With MACE-MPA-0 (machine-learned potential), we obtain for LaLuO<sub>3</sub> [Pnma, No. 62] (-0.8% biaxial strain in the (010) plane) an energy relative to the unstrained cell of 1.561 meV/atom and a mean in-plane stress, positive in tension of -2.155 GPa.
Calculations on Sb<sub>2</sub>S<sub>3</sub> [R-3m, No. 166] with PBE+D3(BJ) yield a lattice constant a of 3.879 Å, a lattice constant c of 27.16 Å, a density of 4.782 g/cm³ and a mean distance to the nearest neighbour of 2.705 Å. In the lab, Sb2S3 (stibnite, Pnma) shows a density of 4.63 g/cm³ (calculated from X-ray cell).
With DFT-PBEsol, we obtain for V<sub>2</sub>O<sub>5</sub> [I4/mmm, No. 139] (at 12 GPa) a volume of 14 Å³ per atom. When V2O5 (Pmmn) at ambient pressure is measured, the volume is 12.80 Å³/atom (292 K, diffraction).
With DFT-PBE, we obtain for rhombohedral titanium bismuth scandium oxide (TiBiSc2O6) [R32, no. 155] a lattice constant a of 5.609 Å, a lattice constant c of 14.14 Å, a density of 5.723 g/cm³, a mean distance to the nearest neighbour of 2.007 Å, a shortest distance from Ti to its first shell of neighbours of 1.860 Å and a longest distance from Ti to its first shell of neighbours of 1.860 Å.
Calculations on VOF<sub>3</sub> [Pnc2, No. 30] (+1.5% biaxial strain in the (100) plane) with PET-OMat-S+D3(BJ) (machine-learned potential) yield a volume of 14 Å³ per atom. Experiment gives unstrained VOF3 (P21/c) a volume of 13.02 Å³/atom (183 K, diffraction).
With SevenNet-l3i5 (machine-learned potential), we obtain for TaAs [P63/mmc] a bulk modulus of 173 GPa.
Calculations on ScAlBi<sub>2</sub> [R3m, No. 160] with DFT-PBE yield a mean electron mass of 0.05 electron masses.
With DFT-PBEsol, we obtain for TiMo [C2/m] a volume of 16 Å³ per atom.
With DFT-PBE, we obtain for AuLi<sub>2</sub>AsO<sub>4</sub> [P-42m, No. 111] (remark: doubtful) a hole mass (harmonic mean over directions) of 3.455 m_e.
Calculations on MgSc2Ga2 [P4/mbm] (+1.5% biaxial strain in the (001) plane) with DFT (LDA) yield a density of states within about 0.2 eV of the Fermi level of 0.781 states/eV per atom.
With MACE-MPA-0 (machine-learned potential), we obtain for Hf<sub>3</sub>Nb<sub>3</sub>C<sub>4</sub> [P3m1, No. 156] a lowest optical phonon at the zone centre (negative if imaginary) of -63.27 cm⁻¹.
Calculations on PdAu<sub>2</sub>In<sub>3</sub> [R3m, No. 160] (+0.5% biaxial strain in the (0001) plane) with DFT-PBE yield a volume of 23 Å³ per atom.